Calculated properties

PBEsol predicts that tetragonal As1 Be2 P1 Sr1 in I4mm, #107 (remark: without LO-TO splitting) has a highest Γ-point phonon frequency of 550 1/cm.
r2SCAN predicts that monoclinic ZrMo2O8 in C2/c, #15 has a total (electronic + ionic) dielectric constant of 13.6.
r2SCAN predicts that trigonal Au1 Rh1 Sn2 in P-3m1, #164 has a volume per atom of 20.6 Å^3/atom.
In the lab, unstrained Li2 Mn1 Se4 Sn1 (orthorhombic) shows a band gap of 2.03 eV. SCAN gives tetragonal Li2 Mn1 Se4 Sn1 in I-4, #82 (-1.5% equibiaxial strain in (001)) a calculated energy gap of 1.81 eV.
r2SCAN gives trigonal Al2 As2 In1 N1 in P3m1, #156 (-1.5% equibiaxial strain in (0001)) (remark: without LO-TO splitting) a highest Γ-point phonon frequency of 696 1/cm.
r²SCAN+SOC gives RbCO3 in R-3c (-1.2% biaxial strain in the (11-20) plane) (remark: doubtful: the average over energy may be far from the value at the Fermi level itself, and can even change the other way) a density of states within about 0.2 eV of the Fermi energy of 1.103 states/eV per atom.
HSE06 gives tetragonal Ba2 Cl1 Ga1 O3 in P4/nmm, #129 (in the Ba2InO3Cl lattice) a calculated lowest direct bandgap of 3.062 eV.
AM05 gives cubic Ba2 Mg1 O6 Se1 in Fm-3m, #225 a volume per atom of 12.5 Å^3/atom.
HSE06 predicts that cubic Os1 P1 Pd1 in F-43m, #216 has a bulk modulus B0 of 264 GPa.
r2SCAN predicts that hexagonal Ni1 Sb1 Y1 in P63/mmc, #194 (in the YNiAs lattice) has a lowest zone-center optical phonon frequency (negative if imaginary) of -91.89 1/cm.
WC gives cubic Ba2 O6 Ru1 Tl1 in Fm-3m, #225 (remark: not the ground state) a maximum local spin moment of 1.700 μ_B.
r2SCAN predicts that AuCoO2 in P63/mmc (remark: without LO-TO splitting) has a highest Γ-point phonon frequency of 674 1/cm.
r²SCAN+D3(BJ) predicts that MoSi5Sn6 in P3m1 has a density of states within about 0.4 eV of the Fermi energy of 0.139 states/eV per atom, a spin polarisation in the vicinity of the Fermi level of 34.45 % and a maximum local spin moment of 2.042 μ_B.
r2SCAN gives tetragonal Be1 Cl4 Cu2 in I-42m, #121 an average electronic part of the relative permittivity of 3.478, a long-wavelength index of refraction (isotropic average) of 1.865 and an optical birefringence (extraordinary minus ordinary) of -0.016.
WC gives rhombohedral C1 Ge4 Si5 in R3m, #160 (-3% strain applied along the [0001] axis) a calculated energy gap of 0.00 eV.
HSE06 gives Ba2Fe2OS2F2 in I4/mmm a maximum local spin moment of 3.531 μ_B.
HSE06 gives thortveitite-type Sc2Ge2O7 in C2/m a calculated energy gap of 6.33 eV.
r2SCAN predicts that cubic In1 Mg1 Rh1 Zr1 in F-43m, #216 has a calculated energy gap of 0.00 eV.
Experimentally, unstrained Ir (Fm-3m) has a volume of 14.15 Å³/atom (diffraction). PBEsol predicts that face-centered cubic Ir (+0.8% strain applied along the [110] axis) has a volume per atom of 14.1 Å^3/atom.
PET-MAD-S 1.6 (machine-learned potential) predicts that tetragonal Hg2 Mg1 Te3 in I-4m2, #119 has a bulk modulus B0 of 38 GPa.
Experiment gives InFeO3 (P63/mmc) at ambient pressure a volume of 11.67 Å³/atom (296 K, diffraction). optPBE-vdW predicts that hexagonal InFeO3 (at 3 gigapascals) (remark: not the ground state; doubtful) has a volume per atom of 11.5 Å^3/atom.
PET-MAD-S 1.6 (machine-learned potential) gives LaScOs in P4/nmm (remark: doubtful: it relaxed to a cell whose proportions differ from the given one's by over 8%; without LO-TO splitting) a highest Γ-point phonon frequency of 267 1/cm.
Measurements on unstrained GeO2 (P42/mnm) find a volume of 9.23 Å³/atom (diffraction). PBEsol predicts that alpha-PbO2-type GeO2 in Pbcn (-0.75% biaxial strain in the (001) plane) has a volume per atom of 9.1 Å^3/atom.
AM05+SOC predicts that tetragonal Cu1 Hf1 Sc1 in I4mm, #107 (remark: doubtful: it includes the strain energy of another functional's geometry) has a ΔHf of -0.08 eV atom⁻¹.